zinc-blende BP (space group F-43m), +0.8% biaxial strain in the (001) plane / WC / volume 12 Å^3/atom; vs lab value: unstrained BP (F-43m): volume 11.77 Å³/atom (diffraction)